At the GGA-PBE level, the (100) surface of FeB-type TiSi in Pnma (13.1 Å film) shows a work function of 2.95 eV.

According to MACE-MPA-0 (machine-learned potential), a neutral aluminum vacancy defect in orthorhombic ordered Ga0.75Al0.25N in Cmm2, orthorhombic (referenced to the elemental phases, 32 atoms per supercell, biaxial ε∥ = +1% in (110)) has a formation energy of 8.30 eV.

At the MACE-MPA-0 (machine-learned potential) level, a nitrogen-on-oxygen substitution (next to 4 La) in pyrochlore lanthanum hafnate (1 in every 28 substituted) shows a substitution energy of 4.72 eV.

At the rSCAN level, a neutral interstitial oxygen atom in tetragonal sodium aluminum silicide (NaAlSi) in P4/nmm, tetragonal (24-atom host supercell, chemical potentials taken from the elemental phases) (remark: doubtful: it includes the strain energy of another functional's geometry) shows a formation energy of -3.58 eV.

According to GGA-PBE, the (11-20) surface of TaSiC2 in P3m1 (6.4 Å film) has a mean distance to the nearest neighbour of 1.897 Å, a distance between the film's outermost nuclei of 4.961 Å and a shortest distance between two atoms of 1.806 Å.

According to GGA-PBE, δ-molybdenum mononitride in P6_3mc, hexagonal has a density of states within about 0.4 eV of the Fermi level of 0.409 states/eV per atom.

At the SevenNet-l3i5+D3(BJ) (machine-learned potential) level, monoclinic In6TeSSe4 in Cm, monoclinic shows a shear modulus (Hill average) of 11.16 GPa, a Young's modulus (Hill average) of 29.33 GPa and a Poisson's ratio (Hill average) of 0.313.

At the HSE06 level, 1T-hafnium diselenide in P-3m1, trigonal shows a calculated band gap of 0.89 eV. In experiments on it, the band gap is 1.24 eV (300 K, transmittance and thermoreflectance).

According to PBE+D3(BJ), an antimony-on-selenium substitution (next to 3 Hf) in trigonal HfZrS3Se in P3m1, trigonal (1 in every 6 substituted) has a substitution energy of 2.60 eV.

According to GGA-PBE, neutral antisite phosphorus on the nitrogen sublattice in trigonal In3NPAs in P3m1, trigonal (cell size N_atoms = 24) has a density of states within about 0.4 eV of the Fermi level of 0.104 states/eV per atom.

At the GGA-PBEsol level, a two-dimensional structure of tin hydride (Sn3H) shows a density of states within about 0.2 eV of the Fermi level of 0.030 states/eV per atom.

According to GGA-PBEsol, hexagonal calcium nickel silicide (CaNi2Si) in P6_3/mmc, hexagonal has a calculated band gap of 0.00 eV.

According to GGA-PBE, orthorhombic niobium sulfide (Nb2S5) in Pmmn, orthorhombic (remark: doubtful: it includes the strain energy of another functional's geometry) has a formation energy of -0.63 eV/atom.

According to r²SCAN, the (110) surface of AgCuNiSn in F-43m (8.9 Å film) has a density of states within about 0.2 eV of the Fermi level of 0.417 states/eV per atom.

At the GGA-PBEsol level, rhombohedral CdZnSSe in R3m, rhombohedral shows a lattice constant a of 4.051 Å and a lattice constant c of 19.89 Å.

According to GGA-PBEsol, monoclinic indium aluminum oxide (InAlO3) in Cm, monoclinic has a formation energy of -2.25 eV/atom.